DFT results

Task: estimate the PET-OMAD-S (machine-learned potential) result for Co3Si (P63/mmc, No. 194) (+2% uniaxial strain along [0001]).
Answer: volume per atom 10.2 A^3/atom

Q: What does r2SCAN+rVV10 give for ordered Ge0.5Si4.5C (P3m1, No. 156)?
A: The volume per atom is 18.0 A^3/atom.

Task: estimate the r2SCAN+rVV10 result for In2O4Pb (R-3m, No. 166).
Answer: volume per atom 16.0 A^3/atom

Task: estimate the DFT-PBEsol result for Ga3B3As4Bi2 (P3m1) (+3% uniaxial strain along [11-20]).
Answer: volume per atom 20.9 A^3/atom

Measurements on InBr (Cmcm) find a volume of 32.67 Å³/atom (diffraction).
Q: What does PET-MAD-S 1.6 (machine-learned potential) give for indium monobromide (Fm-3m, No. 225)?
A: The volume per atom is 36.0 A^3/atom.

Q: What does SG4 give for Fe2PdTi3 (P4/mmm, No. 123)?
A: The volume per atom is 13.4 A^3/atom.

Experiment gives unstrained AgAlSe2 (I-42d) a volume of 23.83 Å³/atom (diffraction).
Q: What does DFT-PBEsol give for chalcopyrite silver aluminium diselenide (-0.5% biaxial strain in the (001) plane)?
A: The volume per atom is 24.0 A^3/atom.

Task: estimate the rVV10 result for MoSe8Ti2Zr (C2/m, No. 12) (-1.5% biaxial strain in the (100) plane).
Answer: volume per atom 22.6 A^3/atom

Task: estimate the DFT-r2SCAN result for SSe2Sn4Te (P2/m, No. 10) (at 1.5 GPa).
Answer: volume per atom 27.0 A^3/atom

Task: estimate the PET-MAD-S 1.6 (machine-learned potential) result for Hf2O8TiZr (Pm, No. 6) (+2% uniaxial strain along [001]).
Answer: volume per atom 19.8 A^3/atom

Task: estimate the DFT-PBEsol result for CuGaMn2 (P4/mmm, No. 123).
Answer: volume per atom 12.4 A^3/atom

Q: What does PET-OMat-S (machine-learned potential) give for RuPtCuAl3 (Cmmm)?
A: The volume per atom is 13.9 A^3/atom.

Task: estimate the DFT-r2SCAN result for BiGeSe2Y4 (Imma, No. 74) (Imma order with 46% unlike pairs).
Answer: volume per atom 26.4 A^3/atom

Task: estimate the PET-OMat-S (machine-learned potential) result for NbNi2 (Fd-3m) (-1.6% biaxial strain in the (001) plane).
Answer: volume per atom 12.8 A^3/atom

As measured, unstrained Ca2Ta2O7 (Fd-3m) has a volume of 12.67 Å³/atom (diffraction).
Q: What does DFT-r2SCAN give for calcium pyrotantalate (Fd-3m, No. 227) (+0.5% uniaxial strain along [110])?
A: The volume per atom is 13.0 A^3/atom.

Task: estimate the DFT-r2SCAN result for HfRu2Cu (P4/mmm) (at 8 GPa).
Answer: volume per atom 14.1 A^3/atom

Task: estimate the SG4 result for O7SSn4 (R3, No. 146).
Answer: volume per atom 12.1 A^3/atom

Q: What does SevenNet-l3i5 (machine-learned potential) give for GeNiV6 (Pm-3, No. 200)?
A: The volume per atom is 13.2 A^3/atom.

Task: estimate the SCAN+rVV10 result for PdPtSi4 (R-3m, No. 166).
Answer: volume per atom 15.6 A^3/atom

Task: estimate the GFN1-xTB (tight binding) result for AsB4P3 (R3m, No. 160).
Answer: volume per atom 12.2 A^3/atom

Experimentally, unstrained Ag2CO3 (P21/m) has a volume of 12.57 Å³/atom (diffraction).
Q: What does DFT-PBEsol give for Ag2CO3 (P21/m) (+0.75% uniaxial strain along [100])?
A: The volume per atom is 12.4 A^3/atom.

Q: What does DFT-HSE06 give for Sr2ZrNbO6 (C2/m)?
A: The volume per atom is 13.4 A^3/atom.

Q: What does SevenNet-l3i5+D3(BJ) (machine-learned potential) give for AlAsGaP (Pmm2, No. 25) (+2.25% biaxial strain in the (100) plane)?
A: The volume per atom is 22.0 A^3/atom.

Task: estimate the DFT-PBEsol result for EuPd5 (F-43m, No. 216).
Answer: volume per atom 17.0 A^3/atom